Calculated properties

Measurements on Ca2N (R-3m) find a volume of 24.02 Å³/atom (298 K, diffraction).
Task: estimate the MACE-MPA-0 (machine-learned potential) result for rhombohedral calcium subnitride (space group R-3m).
Answer: volume per atom 23.5 Å³/atom

Q: What does SevenNet-0 (machine-learned potential) give for the (100) face of tetragonal In2AlSb3 (space group I-4m2) (9.1 Å slab)?
A: The surface energy γ is 0.34 J/m^2.

In the lab, SnO2 (rutile, P42/mnm) shows a band gap of 3.7 eV.
Task: estimate the HSE06 result for anatase-type tin(IV) oxide.
Answer: theoretical band gap 2.95 eV

Task: estimate the vdW-DF-cx result for Hg replacing Cu (Hg_Cu) in stannite-type copper zinc tin selenide (on 1 of 8 sublattice sites) (remark: doubtful: it includes the strain energy of another functional's geometry).
Answer: energy of substitution 0.17 eV

Task: estimate the PBEsol result for Eu2SeS (space group P4/mmm) (remark: doubtful).
Answer: DOS within ~0.4 eV of EF 0.919 states/eV per atom and DOS spin polarization near EF 81.01 %

Q: What does PBE give for a neutral Ge vacancy (V_Ge) (site 2 of 3) in a sheet of germanium monophosphide (supercell size: 36 atoms, chemical potential limit: Ge-rich) (remark: doubtful)?
A: The formation enthalpy is 3.85 eV.

Task: estimate the r²SCAN result for monoclinic WMoS2Se2 (space group Pm) (remark: doubtful: it includes the strain energy of another functional's geometry).
Answer: formation energy -0.81 eV per atom

Q: What does r²SCAN give for the (110) face of tetragonal CuPN2 (space group I-42d) (4.6 Å slab)?
A: The surface energy γ is 1.66 J/m^2.

Task: estimate the optB86b-vdW result for a two-dimensional crystal of orthorhombic silver(I) nitrite (space group Imm2) (thickness of 2 layers).
Answer: theoretical band gap 1.15 eV

Q: What does PBEsol give for a neutral N vacancy (site 3 of 4) in In3AlN4 (space group P3m1) (32-atom cell) (remark: doubtful)?
A: The net magnetic moment of the simulation cell (spin only) is 0.499 μ_B and the largest local spin magnetic moment μ_spin is 0.020 μ_B.

Q: What does PBE give for the (010) face of alpha-plumbous fluoride (space group Pnma) (7.8 Å slab)?
A: The ionization potential (IP) is 6.73 eV.

Q: What does PBEsol give for Ge replacing As (Ge_As) (4-fold site) in rhombohedral FeNiAs4 (space group R-3m) (on 1 of 16 sublattice sites)?
A: The energy of substitution is -0.06 eV.

Q: What does MACE-MPA-0 (machine-learned potential) give for the (100) face of monoclinic Mg4ZnO5 (space group C2/m) (8.6 Å slab)?
A: The surface energy γ is 2.62 J/m^2.

Q: What does PBE give for the (010) face of monoclinic Pt2S2SeTe (space group Cm) (7.5 Å slab)?
A: The DOS within ~0.2 eV of EF is 0.556 states/eV per atom.

Q: What does PBEsol give for the (11-20) surface of CaCuAlSb2 (space group P3m1) (6.6 Å film) (remark: doubtful: the gap is so narrow that the bands may be crossed or inverted)?
A: The theoretical Eg^dir is 0.498 eV.

Task: estimate the PBE+D3(BJ) result for rhombohedral MnBi2Te4 (space group R-3m).
Answer: conduction-band effective mass 0.77 mₑ

Q: What does r²SCAN give for Se substituting for Br (next to 1 Cr and 2 Cu) in CuCrBr4 (space group P2/m) (1 in 16) (remark: doubtful: it includes the strain energy of another functional's geometry)?
A: The energy of substitution is 0.80 eV.

Q: What does PW91 give for Hf5NbC6 (space group C2/m)?
A: The DOS within ~0.4 eV of EF is 0.189 states/eV per atom.

In experiments on the (11-20) surface of Re (P63/mmc), the work function is 5.08 eV (single crystal, (11-20) face, clean surface, field emission).
Task: estimate the r²SCAN result for the (11-20) face of hcp rhenium (5.5 Å slab).
Answer: E_vac − EF 4.72 eV

Task: estimate the PBE+D3(BJ) result for the (11-20) face of rhombohedral InGa4As4Sb (space group R3m) (4.1 Å slab).
Answer: ionization potential (IP) 4.96 eV

Task: estimate the PBE result for the (010) surface of Si2C (space group C2221) (11.0 Å film).
Answer: average nearest-neighbor distance 1.918 Å, vertical distance between the film's topmost and bottommost nuclei 10.59 Å and minimum interatomic distance 1.888 Å

Task: estimate the r2SCAN+D3(BJ) result for a two-dimensional crystal of rhombohedral BiSbSeTe2 (space group R3m) (thickness of 3 layers).
Answer: theoretical band gap 0.41 eV

Q: What does PET-OMat-S+D3(BJ) (machine-learned potential) give for monoclinic InGa3Se4 (space group Cm)?
A: The volume per atom is 25.7 Å³/atom.

Task: estimate the HSE06 result for N replacing O (N_O) (2-fold site) in orthorhombic bismuth orthoniobate (space group Pnna) (on 1 of 32 sublattice sites).
Answer: theoretical HOMO-LUMO energy gap ΔEHL 2.183 eV, net magnetic moment of the simulation cell (spin only) 1 μ_B and largest local spin magnetic moment μ_spin 0.653 μ_B